Calculated properties

| compound | space group | case | theory | remark | result | experimental value |
|---|---|---|---|---|---|---|
| Ag2CdSiS4 | I-42m, No. 121 | - | DFT (PBEsol) | without LO-TO splitting | highest optical phonon frequency at Γ 498 1/cm | - |
| anatase (titanium dioxide) | - | +0.75% shear strain between [001] and [110] | GFN1-xTB (tight binding) | - | computed band-gap energy 1.72 eV | unstrained TiO2 (I41/amd): band gap 3.31 eV (powder, diffuse reflectance) |
| Pt7Pd2 | P-31m, No. 162 | - | EAM (force field) | without LO-TO splitting | highest optical phonon frequency at Γ 185 1/cm | - |
| CdSn3Se4 | R-3m, No. 166 | - | HSE06 hybrid DFT | doubtful: the gap is so narrow that the bands may be crossed or inverted | computed band-gap energy 0.14 eV | - |
| Ba5Bi2OTe | P4/mmm | - | DFT-LDA | - | computed smallest direct gap 0.368 eV | - |
| LuGa2Al4P7 | Imm2, No. 44 | - | r2SCAN meta-GGA | - | a-axis length 3.914 angstrom; b-axis length 3.915 angstrom; c 39.36 angstrom; density 3.520 g/cc; ⟨d_NN⟩ 2.393 angstrom; minimum distance from Ga to its nearest neighbors 2.378 angstrom | - |
| lithium orthoniobate | C2/m, No. 12 | - | HSE06 hybrid DFT | - | computed smallest direct gap 3.873 eV | - |
| Ni4SiGe | Pmn21, No. 31 | - | r2SCAN meta-GGA | - | bulk modulus 195 GPa | - |
| Sc4AuAg2Cd | R-3m, No. 166 | - | DFT (PBEsol) | - | E_form -0.45 eV/atom | - |
| α-Ti | P63/mmc | +4.5% shear strain between [0001] and [11-20] | SG4 | - | mean Fermi velocity ⟨v_F⟩ 2.616 10⁵ m/s; strain energy 4.819 meV atom⁻¹; σ_shear 1.958 GPa | - |
| La2Au2AlInGa4 | Pmm2, No. 25 | - | r2SCAN meta-GGA | - | D(E) averaged from about 0.2 eV below to about 0.2 eV above E_F 0.259 states/eV per atom; shear modulus (VRH average) 43.59 GPa; aggregate Young's modulus Y (VRH) 112.0 GPa; Hill-averaged Poisson ratio 0.285; polycrystalline longitudinal sound velocity 4.128 km/s; transverse acoustic velocity v_T in polycrystalline form 2.264 km/s | - |
| YRu2GeP | I4mm, No. 107 | - | r2SCAN meta-GGA | - | a-axis length 4.124 angstrom; c 9.729 angstrom; density 7.920 g/cc; ⟨d_NN⟩ 2.501 angstrom | - |